Within DFT-r2SCAN, F4HLi5 [R-3m] (ε_biax = +2% in the (0001) plane) is found to have an εzz (z normal to the (0001) plane) of -0.626 %.
Within rMS-RPBEl, F3InV [Pm-3m] (ε_biax = -3% in the (111) plane) is found to have a net spin moment of 0.00 μB/atom.
Cu2Sb-type manganese aluminum germanide [P4/nmm] (ε_biax = -2% in the (110) plane) was studied in DFT-HSE06, where its calculated Eg equals 0.00 eV. When unstrained MnAlGe (P4/nmm) is measured, the band gap is 0 eV (metallic, no gap).
CaCu2Pb2Sc [P-3m1] (ε_biax = +1.5% in the (0001) plane) was studied in HISS, where its calculated Eg equals 0.00 eV.
Within rMS-RPBEl, InSn [P4/mmm] (4 GPa) is found to have an average volume per atom of 25.0 Å3/atom.
Within HISS, HfVCS [P-6m2] (on the lattice of HfNbCS) is found to have a density of states within about 0.2 eV of the Fermi energy of 0.312 states/eV per atom.
In4GaAs4Sb [R3m] was studied in DFT (LDA), where its average volume per atom equals 27.7 Å3/atom.
Ta5W [P-3m1] (16 GPa) was studied in DFT-PBEsol, where its average volume per atom equals 16.2 Å3/atom.
Ag3BiTe4 [I-42m] was studied in DFT-PBEsol, where its formation energy per atom equals 0.03 eV/atom.
Within vdW-DF2, LiAu (lithium auride) [P4/nmm] (periodic 2/2 multilayer) (remark: doubtful: it relaxed to a cell whose proportions differ from the given one's by over 8%) is found to have a density of states within about 0.4 eV of the Fermi energy of 0.072 states/eV per atom.
Ba6S5 [C2/m] was studied in PET-MAD-S 1.6+D3(BJ) (machine-learned potential), where its lowest optical-branch frequency at the BZ center (negative for an imaginary mode) equals 65.81 cm^-1.
Within DFT-HSE06, wurtzite MgSe [P63mc] is found to have a calculated Eg of 3.66 eV. Experiment gives MgSe (zinc blende, F-43m) a band gap of 4.05 eV (300 K).
Within DFT (LDA), CdF6Na2 [Fm-3m] (remark: doubtful: a missing or small moment may come from starting with too little spin, or none) is found to have a density of states within about 0.2 eV of the Fermi energy of 0.705 states/eV per atom.
Within DFT-PBEsol, AsLi2Ni4P3 [Amm2] is found to have an average volume per atom of 13.2 Å3/atom.
Within PET-OMAD-S (machine-learned potential), V3B4 [Immm] is found to have an average volume per atom of 8.3 Å3/atom. Experiment gives it a volume of 8.52 Å³/atom (diffraction).
Within PET-OMat-S (machine-learned potential), In4NAs3 [Cm] is found to have an average volume per atom of 25.7 Å3/atom.
AlBaCa2 [P4/mmm] was studied in DFT-HSE06, where its Debye temperature from elastic constants equals 213.1 K.
Within DFT-PBEsol, CsHgRbTe [F-43m] is found to have a k (193 nm) of 1.859, a static refractive index n(0) averaged over directions of 2.563 and a birefringence Δn (ne − no) of 0.000.
FeNi10Pt [C2/m] (-0.8% uniaxial deformation along [010]) was studied in DFT-PBEsol (remark: without LO-TO splitting), where its highest-frequency Γ mode without LO–TO splitting equals 301 cm^-1.
Within PET-OMat-S (machine-learned potential), H2K2Pd [I4/mmm] is found to have a formation energy per atom of -0.27 eV/atom.
InGaAl2O6 [R3m] was studied in DFT-HSE06, where its calculated smallest valence-to-conduction band gap at the same k-point equals 4.141 eV.
Within SOGGA, LaNSbZn [R3m] (constrained to the LaZnAsN lattice) is found to have a density of states within about 0.2 eV of the Fermi energy of 0.678 states/eV per atom and an average band velocity magnitude at EF of 3.295 10⁵ m/s.
Within DFT-HSE06, Al4CuPtRh2 [C222] (remark: without LO-TO splitting) is found to have a highest-frequency Γ mode without LO–TO splitting of 464 cm^-1.
Within DFT-r2SCAN, AlBa2Ge [R3m] is found to have an electrical resistivity at 300 K of 53.0 μΩ·cm.
Within r²SCAN+rVV10, MgMoSe4 [C2/c] (ε_biax = -3% in the (010) plane) is found to have a density of states within about 0.4 eV of the Fermi energy of 0.393 states/eV per atom, a strain-induced change in total energy of 12.13 meV per atom and a mean in-plane stress σ∥ (positive = tensile) of -2.680 GPa.
S2Se2Sn5Te [R3m] was studied in PET-MAD-S 1.6 (machine-learned potential), where its elastic stiffness constant C44 equals 23.19 GPa, its VRH Poisson's ratio equals 0.265, its polycrystalline longitudinal sound velocity equals 3.003 km/s, its transverse sound velocity vt of the polycrystalline aggregate equals 1.698 km/s and its Debye temperature from elastic constants equals 185.5 K.
Within DFT-PBEsol, Al4Cr5Si [P4/mmm] is found to have a net spin moment of 1.09 μB/atom.
Ti2AlCu [P4/mmm] was studied in DFT-r2SCAN, where its average volume per atom equals 14.9 Å3/atom.
Within DFT-r2SCAN, Ga4Sb3P [P-43m] (-4.5% uniaxial strain along [111]) is found to have a lowest optical-branch frequency at the BZ center (negative for an imaginary mode) of 60.97 cm^-1.
Ag2MgSc3 [P4/mmm] was studied in WC, where its density of states within about 0.2 eV of the Fermi energy equals 1.022 states/eV per atom.
Within DFT-r2SCAN, ordered Mg0.5Zn0.5Te [Pmc2_1] (ε_biax = +2.4% in the (100) plane) (remark: without LO-TO splitting) is found to have a highest-frequency Γ mode without LO–TO splitting of 250 cm^-1.
LiNO3 (lithium nitrate) [R-3c] was studied in evGW0@PBEsol, where its calculated Eg equals 7.63 eV.